DFT results

Compound  Space group  System  Method  Remark  Result  measured
SrThB4C2  R-3m  -  DFT (r2SCAN)  -  mean atomic volume 12.9 A^3/atom  -
AgCuScInO4  P3m1  NM calculation  hybrid DFT (HSE06)  -  computed E_gap 1.71 eV  -
WSi2  Cccm  (131) facet  DFT (r2SCAN)  -  γ_surf 2.35 J m⁻²  -
Zr2N2Te  Pnma  -  hybrid DFT (HSE06)  -  computed E_gap 0.70 eV  -
sulvanite-type Cu3TaSe4  P-43m  (311) surface  DFT (r2SCAN)  may be polar  γ_surf 0.63 J m⁻²  -
CsSr2LaRu8As8  P4/mmm  -  DFT (r2SCAN)  -  formation energy per atom -0.72 eV per atom  -
MgSeO3  C2/c  -  DFT (r2SCAN)  -  mean atomic volume 13.7 A^3/atom  -
SnGe2F8  P2_1/c  -  r2SCAN+rVV10  -  mean atomic volume 13.8 A^3/atom  -
K7La5H2O10  C2/m  gap: HSE06, wavelength: 589, thickness: 500  r2SCAN with independent particles and HSE06's gap, where absorption reaches 1 per μm  -  threshold energy hν for an absorption coefficient of 1 per micron 3.98 eV  -
Yb3Ga2Si3O12  Ia-3d  -  DFT (r2SCAN)  -  mean atomic volume 11.0 A^3/atom  -
Na16W7TeO32  P-43m  -  DFT (r2SCAN)  -  computed E_gap 4.09 eV  -
Ni4GaGe  Pmn2_1  -  DFT (r2SCAN)  -  magnetic moment per atom 0.00 μB/atom  -
TiIr4Ga3  Im-3m  (321) facet  DFT (r2SCAN)  -  γ_surf 1.54 J m⁻²  -
AlSbO4  Cmmm  -  DFT (r2SCAN)  -  formation energy per atom -2.31 eV per atom  -
K3SbS3  P2_13  -  r2SCAN+rVV10  -  magnetic moment per atom 0.00 μB/atom  -
Ca2LaYGa2O8  Pmc21  -  a hybrid's calculation of manganese's light (HSE06 ΔSCF on r2SCAN+U's structure, scaled to measurement)  -  Mn²⁺ emission energy 2.09 eV  -
NiRh2  Immm  (110) facet  RPBE  on (110), nearest to Ni and Rh  RPBE activation energy for CO2 dissociation from the gas phase 1 eV; final-state energy EFS for CO2 dissociation (adjacent fragments, RPBE) -0.31 eV; transition-state energy ETS for dissociative adsorption of CO2 with the RPBE functional 1.00 eV  -
Mo3O8(NO3)2  Imm2  -  rev-vdW-DF2  -  formation energy per atom -1.35 eV per atom  -
LiGeBO4  I-4  -  DFT (r2SCAN)  -  formation energy per atom -2.26 eV per atom  -
TiW2C3  P63/mmc  -  DFT-PBEsol  -  formation energy per atom -0.50 eV per atom  -
Li3TlF6  P21/c  -  r2SCAN+rVV10  -  magnetic moment per atom 0.00 μB/atom  -
CuCrO4  Pnma  -  r2SCAN+rVV10  -  formation energy per atom -1.48 eV per atom  -
V4Mn5Co  C2/m  -  DFT (r2SCAN)  -  average vacancy-set energy 2.63 eV  -
Cs2Y2Ti3O10  P-1  (001) facet  r2SCAN+U+rVV10  -  γ_surf 0.16 J m⁻²  -
1T'-MoTe2  -  -  r2SCAN+rVV10  -  mean atomic volume 26.1 A^3/atom  MoTe2 (P63/mmc): volume = 24.96 Å³/atom (diffraction)
Y4Sc2O9  C2/m  -  DFT (r2SCAN)  -  D_calc 5.06 g/cm3; energy above the convex hull of competing phases 33 meV atom⁻¹; cohesive energy 7.17 eV per atom  -
CaAc2ZrTe6  P2_1/c  -  rev-vdW-DF2  -  mean atomic volume 34.3 A^3/atom  -
AsTeS2  P1  -  hybrid DFT (HSE06)  -  computed minimum direct energy gap 1.59 eV  -
Zr2O(AsO4)2  C2/m  neutral O vacancy, O-rich  DFT (r2SCAN)  -  energy of formation 2.32 eV  -
Ti4Al3Si  I4/mmm  -  DFT (r2SCAN)  -  D_calc 4.02 g/cm3; energy above the convex hull of competing phases 86 meV atom⁻¹; cohesive energy 4.75 eV per atom; total density of states (TDOS) at EF 0.68 per eV per atom  -
Rb2CaBr2F2  I4/mmm  -  r2SCAN+rVV10  -  computed minimum direct energy gap 5.53 eV  -
Cu2MnTi3Se8  R-3m  (0001) facet  DFT (r2SCAN)  on (0001), next to Mn  r2SCAN activation energy for dissociation of adsorbed NH3 2.25 eV; dissociative adsorption barrier of gas-phase NH3 (r2SCAN) 1.01 eV; r²SCAN co-adsorption energy of adjacent NH3 fragments 0.63 eV; transition-state energy ETS for dissociative adsorption of NH3 (r²SCAN) 1.01 eV  -